With PBE, we obtain for Zr2N2O (space group C2/m) a theoretical density of 6.111 g/cm^3, a mean nearest-neighbour (NN) spacing of 2.149 Å, an a of 13.75 Å, a b of 3.306 Å, a c-axis lattice parameter of 8.257 Å and a lattice parameter β (conventional cell) of 100.4 degrees.
With rev-vdW-DF2, we obtain for 1T-cobalt ditelluride a theoretical density of 7.768 g/cm^3, a mean nearest-neighbour (NN) spacing of 2.546 Å, an a of 3.761 Å, a c-axis lattice parameter of 5.483 Å and a minimum pair distance r_min around Co sites of 2.546 Å. When it is measured, a = 3.79, c = 5.41 Å (CdI2 type (C6)). When CoTe2 (marcasite, Pnnm) is measured, the density is 8 g/cm³ (from X-ray cell).
With PBEsol, we obtain for hafnium dioxide (HfO2) (space group Pbca) a theoretical density of 9.090 g/cm^3, a mean nearest-neighbour (NN) spacing of 2.036 Å, an a of 5.490 Å, a b of 9.804 Å, a c-axis lattice parameter of 5.716 Å and an average distance from the Hf site to its 6 nearest neighbors of 2.075 Å. Experimentally, HfO2 (Pbca) has a = 5.06, b = 10.017, c = 5.228 Å (diffraction, on the paper's own axes). Experimentally, HfO2 (tetragonal, P42/nmc) has a density of 10.1 g/cm³.
Calculations on gamma-titanium aluminide with PBE yield a theoretical density of 3.834 g/cm^3, a mean nearest-neighbour (NN) spacing of 2.820 Å, an a of 2.820 Å, a c-axis lattice parameter of 4.076 Å and a minimum pair distance r_min around Al sites of 2.820 Å. When TiAl (tetragonal P4/mmm) is measured, a = 2.831, c = 4.067 Å (phase in multiphase Ta-doped Ti-Al alloy, XRD Rietveld refinement). When TiAl (γ, tetragonal, P4/mmm) is measured, the density is 3.84 g/cm³.